Simulation summary

- cubic SrTiO3 (space group Pm-3m), -3% uniaxial strain along [001]: PBEsol volume per atom 12 Å³/atom; vs expt.: unstrained SrTiO3 (Pm-3m): volume = 11.85 Å³/atom (diffraction)
- LiK₅Se₃ (space group P-62m): PBEsol (remark: without LO-TO splitting) maximum zone-center phonon frequency (no LO-TO splitting) 396 cm^-1
- Fe₇CoN₂ (space group P4/mmm): PBE density of states within about 0.2 eV of the Fermi energy 1.032 states/eV per atom, degree of spin polarisation around E_F -53.91 %, largest local spin magnetic moment μ_spin 2.975 Bohr magnetons
- wurtzite magnesium telluride, (10-10) in-plane biaxial strain of +1.5%: GW (G₀W₀@PBE) calculated minimum direct energy gap 3.555 eV; vs expt.: unstrained MgTe (β, wurtzite, P63mc): band gap = 3.49 eV (direct)
- tantalum carbide (space group P-62m): LDA formation energy -0.1 eV per atom; vs expt.: TaC (Fm-3m): formation enthalpy = -144.1 kJ/mol (compiled thermochemical value)
- VRbO₂F₂ (space group Pnma): PBE+U largest local spin magnetic moment μ_spin 0.000 Bohr magnetons
- ordered RuGe₀.₂₅Si₀.₇₅ (space group R3): optB88-vdW calculated minimum direct energy gap 0.274 eV
- ordered W₀.₅Mo₀.₅PBr (space group P-6m2): rev-vdW-DF2 density of states within about 0.2 eV of the Fermi energy 0.991 states/eV per atom
- hcp magnesium, (11-20) in-plane biaxial strain of -2.4%: PBE density of states within about 0.2 eV of the Fermi energy 0.377 states/eV per atom, avg. Fermi velocity v_F 9.997 10⁵ m/s, mean in-plane stress σ_∥ (positive = tensile) -1.761 GPa
- Ge₂SbScTe₅ (space group P3m1), in the unit cell of Ge₂SbAlTe₅: LDA calculated minimum direct energy gap 0.436 eV
- FeMnP₂ (space group Pmc2₁): r2SCAN density of states within about 0.4 eV of the Fermi energy 0.531 states/eV per atom, degree of spin polarisation around E_F -44.95 %, largest local spin magnetic moment μ_spin 1.397 Bohr magnetons
- CoMgO₂ (space group R3m): rigid-ion Morse (force field) (remark: not the ground state) modulus of rigidity (Hill average) 31.46 GPa, Young's modulus (Voigt–Reuss–Hill average) 86.79 GPa, c11 183.3 GPa, c12 95.90 GPa, c13 79.90 GPa, c33 199.4 GPa